Computed values

GGA-PBE gives HoNiSn<sub>3</sub>Sb (Cmmm) an a of 4.515 Å, a unit-cell edge length b of 28.86 Å and a lattice parameter c of 4.365 Å.
PET-MAD-S 1.6 (machine-learned potential) predicts that AuIn2Sn2Sb (R3m) (+1.2% biaxial strain in the (0001) plane) has a volume per atom of 27.8 Å3/atom.
GGA-PBEsol gives VWO<sub>5</sub> (Pmn2<sub>1</sub>) ((001) biaxial strain, ε = +2.4%) a volume per atom of 13.0 Å3/atom.
SevenNet-0 (machine-learned potential) predicts that Sb<sub>2</sub>S<sub>2</sub>Te (I4/mmm) (at p = 3 GPa) has a volume per atom of 24.2 Å3/atom.
GGA-PBE predicts that W<sub>2</sub>TiRuO<sub>8</sub> (P2/m) ((001) biaxial strain, ε = +2%) has a DOS within ~0.4 eV of E<sub>F</sub> of 0.475 states/eV per atom, a strain energy of 6.417 meV per atom and a direction-averaged in-plane stress σ<sub>ip</sub> (positive for tension) of 4.729 GPa.
GGA-PBEsol gives beta′-CdAg a volume per atom of 18.2 Å3/atom. In the lab, CdAg (Pm-3m) shows a volume of 18.46 Å³/atom (diffraction).
MACE-MPA-0 (machine-learned potential) predicts that Mn<sub>2</sub>Ni<sub>4</sub>MgGa (R-3m) has a bulk modulus B of 138 GPa.
GFN1-xTB (tight binding) predicts that W (Pm-3n) has a volume per atom of 17.7 Å3/atom. Measurements on it find a volume of 16.42 Å³/atom (diffraction).
GGA-PBEsol predicts that MgSn<sub>7</sub>O<sub>8</sub> (R3m) (remark: doubtful: it includes the strain energy of another functional's geometry) has a formation enthalpy of -1.18 eV/atom.
GGA-PBEsol gives CoSe (P6<sub>3</sub>/mmc) (-2.4% [0001] uniaxial strain) (remark: doubtful) an average v<sub>F</sub> of 3.372 10⁵ m/s.
GGA-PBE predicts that ordered Cd<sub>0.5</sub>Hg<sub>0.5</sub>S<sub>0.5</sub>Se<sub>0.5</sub> (R3m) (at p = 4 GPa) has a volume per atom of 26.7 Å3/atom.
GGA-PBE predicts that ordered PtPdGe<sub>0.5</sub>Si<sub>1.5</sub> (Pm) (at the lattice parameters of Pt<sub>2</sub>Ni<sub>2</sub>GeSi<sub>3</sub>) has a DOS within ~0.2 eV of E<sub>F</sub> of 0.249 states/eV per atom.
PBE+U gives KSr<sub>3</sub>V<sub>4</sub>O<sub>12</sub> (P2) a total magnetic moment per atom of 0.15 Bohr magnetons per atom.
LDA predicts that ordered PbS<sub>0.25</sub>Se<sub>0.25</sub>Te<sub>0.5</sub> (Pm) (remark: doubtful: it includes the strain energy of another functional's geometry) has a formation enthalpy of -0.40 eV/atom.
GFN1-xTB (tight binding) predicts that SiC (P-6m2) (+3.6% biaxial strain in the (0001) plane, other dimensions held) has a theoretical lowest direct bandgap of 2.024 eV. In experiments on unstrained SiC (3C, F-43m), the smallest direct gap is 6.0 eV (298 K).
mBJ gives ZnSeO4 (Pnma) (on the lattice of ZnSO4) a theoretical lowest direct bandgap of 4.393 eV.
HSE06@PBE gives GaAl<sub>2</sub>N<sub>3</sub> (P-3m1) ((0001) biaxial strain, ε = +2.4%) a theoretical lowest direct bandgap of 3.533 eV. Measurements on GaAl2N3 (alloy, P63mc) find a band gap of 4.87 eV (film, optical transmittance and reflectance).
GW (G0W0 from PBE) gives zinc-blende ZnSe (F-43m) (-1% uniaxial strain along [111]) a theoretical lowest direct bandgap of 2.338 eV. When unstrained ZnSe (zincblende, F-43m) is measured, the band gap is 2.82 eV (0 K).
GGA-PBEsol gives Ba<sub>3</sub>TaTi<sub>2</sub>O<sub>9</sub> (P4/mmm) a volume per atom of 12.9 Å3/atom.
PBE+U predicts that LiCr3O6 (P2) has an a of 5.160 Å, a unit-cell edge length b of 8.695 Å, a lattice parameter c of 5.308 Å and a lattice parameter β (conventional cell) of 109.7 degrees.
HSE06@PBE predicts that InGaAlN<sub>3</sub> (Cc) has a theoretical VBM–CBM gap of 2.87 eV.
GGA-PBEsol predicts that clinoenstatite (MgSiO<sub>3</sub>) ((010) biaxial strain, ε = +0.8%) has a strain energy of 0.963 meV per atom and a direction-averaged in-plane stress σ<sub>ip</sub> (positive for tension) of 1.823 GPa.
LDA gives Mn<sub>3</sub>Fe<sub>3</sub>SnGe (P-6m2) (at p = 5 GPa) a theoretical VBM–CBM gap of 0.00 eV.
GGA-PBE predicts that ordered Sn<sub>0.4</sub>Ge<sub>0.3</sub>Si<sub>0.3</sub> (Imm2) (-1.5% [001] uniaxial strain) has a strain energy of 1.291 meV per atom and a uniaxial tensile stress (negative in compression) of -0.969 GPa.
r²SCAN predicts that ZrSe2 (P21/c) has a formation enthalpy of -1.47 eV/atom.
PET-OMAD-S+D3(BJ) (machine-learned potential) predicts that ordered CdSe<sub>0.25</sub>Te<sub>0.75</sub> (Pmm2) has a volume per atom of 31.4 Å3/atom.
GGA-PBEsol gives Fe<sub>2</sub>CoPt<sub>2</sub>Ru<sub>3</sub> (Pmm2) (at the lattice parameters of Fe<sub>2</sub>CoPt<sub>2</sub>Ni<sub>3</sub>) (remark: doubtful) a DOS within ~0.2 eV of E<sub>F</sub> of 1.173 states/eV per atom.
GGA-PBEsol gives ordered Cd<sub>0.25</sub>Zn<sub>0.75</sub>S<sub>0.75</sub>Se<sub>0.25</sub> (R3m) a lowest zone-center optical phonon frequency (negative if imaginary) of 60.63 1/cm, a mean clamped-ion dielectric constant of 6.505 and a long-wavelength refractive index n<sub>∞</sub> averaged over polarisation directions of 2.550.
CHGNet 0.3.0 (machine-learned potential) gives TaBiV<sub>2</sub>O<sub>10</sub> (Pm) a lowest zone-center optical phonon frequency (negative if imaginary) of -208.3 1/cm.
GGA-PBEsol gives TiPdZn<sub>2</sub> (P4/mmm) a DOS within ~0.2 eV of E<sub>F</sub> of 0.814 states/eV per atom and an average v<sub>F</sub> of 3.451 10⁵ m/s.
GFN1-xTB (tight binding) predicts that W<sub>2</sub>MoS<sub>4</sub>Se<sub>2</sub> (P3m1) has a direction-averaged hole mass m<sub>h</sub> (harmonic mean) of 0.734 m_0.
r²SCAN predicts that ordered Mn<sub>3</sub>In<sub>0.5</sub>Ga<sub>0.5</sub>C (Fm-3m) (non-spin-polarized) has a DOS within ~0.2 eV of E<sub>F</sub> of 1.645 states/eV per atom and an energy referenced to the solution from a ferromagnetic initial guess of 746.2 meV per Mn atom.